Task: estimate the PBEsol result for Pb3HfTi2O9 [Pm] (remark: doubtful).
Answer: CBM effective mass 1.01 mₑ

Task: estimate the LDA result for PbMgSe2 [R3m].
Answer: CBM effective mass 0.29 mₑ

Task: estimate the PBEsol result for Mg2TiGeO6 [R3] (+1% biaxial strain in the (0001) plane).
Answer: CBM effective mass 1.32 mₑ

Q: What does PBEsol give for Cs4CdNi3F12 [R-3m] (remark: doubtful)?
A: The CBM effective mass is 7.46 mₑ.

Task: estimate the r2SCAN result for Na2HgI4 [I-4] (under biaxial strain of +2% in the (001) plane).
Answer: CBM effective mass 0.55 mₑ

Q: What does PBEsol give for SnGe2SiO8 [Imm2] (at 8 GPa)?
A: The CBM effective mass is 0.28 mₑ.

Q: What does r2SCAN give for InBN2 [P3m1]?
A: The CBM effective mass is 0.18 mₑ.

Q: What does PBE give for HfZr2O6 [P-3m1]?
A: The CBM effective mass is 0.94 mₑ.

Q: What does PBEsol give for tetragonal perovskite BaTiO3 (under biaxial strain of -3% in the (100) plane)?
A: The CBM effective mass is 0.60 mₑ.
In experiments on unstrained BaTiO3 (P4mm), the electron mass is 6.5 m_e.

Task: estimate the PBE result for ZnSnO3 [R3c] (+1.5% strain along the [0001] axis, no transverse cell relaxation).
Answer: CBM effective mass 0.17 mₑ

Q: What does PBE give for Li2HfWO6 [C2] (+0.8% [001] uniaxial strain) (remark: doubtful)?
A: The CBM effective mass is 3.57 mₑ.

Task: estimate the PBEsol result for BaPbZr2O6 [I4mm].
Answer: CBM effective mass 0.57 mₑ

Task: estimate the PBE result for Ga5AlP4As2 [Cm].
Answer: CBM effective mass 0.13 mₑ

Task: estimate the PBEsol result for Cd3ZnSSe3 [Cm] (under biaxial strain of +3% in the (001) plane).
Answer: CBM effective mass 0.07 mₑ

Task: estimate the PBEsol result for GaAlAs2 [P3m1] (under biaxial strain of +1.5% in the (0001) plane).
Answer: CBM effective mass 0.06 mₑ

Q: What does rVV10 give for 2H-WS2 [P63/mmc]?
A: The CBM effective mass is 0.56 mₑ.

Task: estimate the WC result for NaAg2SbS4 [I-42m].
Answer: CBM effective mass 0.16 mₑ

Task: estimate the PBE result for Cd2HgZn3S6 [P3m1].
Answer: CBM effective mass 0.11 mₑ

Task: estimate the PBE result for CsAgF2 [P4/mmm].
Answer: CBM effective mass 0.46 mₑ

Task: estimate the PBE result for alpha-Ga2O3 [R-3c] (-0.5% biaxial strain in the (0001) plane).
Answer: CBM effective mass 0.21 mₑ
Measurements on Ga2O3 (alpha (corundum, rhombohedral), R-3c) find an electron mass of 0.316 m_e (film, along c, infrared ellipsometry).

Task: estimate the PBE result for LuYO3 [P3m1].
Answer: CBM effective mass 0.46 mₑ

Task: estimate the PBEsol result for InScO3 [C2/m] (on the lattice of InGaO3).
Answer: CBM effective mass 0.43 mₑ

Task: estimate the PBE result for HfZrGe2O8 [I-4].
Answer: CBM effective mass 0.82 mₑ

Q: What does LDA give for β-Si3N4?
A: The CBM effective mass is 0.50 mₑ.
Experimentally, Si3N4 (amorphous) has an electron mass of 0.5 m_e (film, approximate value).